Simulation summary

Task: estimate the GGA-PBE result for K₂NbVF₆ (I4/m).
Answer: crystal density 3.59 g/cm3, energy above the convex hull of competing phases 297 meV atom⁻¹ and E_coh 4.54 eV/atom

Q: What does r²SCAN give for CsCaCrF₆ (F4̄3m) (remark: the magnetic order is undecided)?
A: The max. atomic moment is 2.42 μB, the μ_0M_s is 0.00 T and the energetic preference for ferromagnetism over the lowest-lying alternative ordering is 0.0 meV per magnetic atom.

Task: estimate the r2SCAN+U result for RbVO2 (P212121).
Answer: spin polarisation of the current along its most favourable direction 0.0 %

Q: What does r2SCAN+D4 give for WSb₂O₆ (P2₁/c)?
A: The mean atomic volume is 14 A^3/atom.
In the lab, WSb2O6 (P-1) shows a volume of 14.04 Å³/atom (295 K, diffraction).

Task: estimate the r2SCAN+rVV10 result for NbNi5Te2 (I4/mmm).
Answer: mean atomic volume 16 A^3/atom

Q: What does r²SCAN give for Co₄Be₃As (Im3̄m)?
A: The net magnetization is 0.0 μ_B/atom.

Q: What does r²SCAN give for PrNi₃O₆ (C2)?
A: The formation enthalpy is -1.7 eV/atom.

Task: estimate the r²SCAN result for BaHfN₂ (P4/nmm).
Answer: mean atomic volume 18 A^3/atom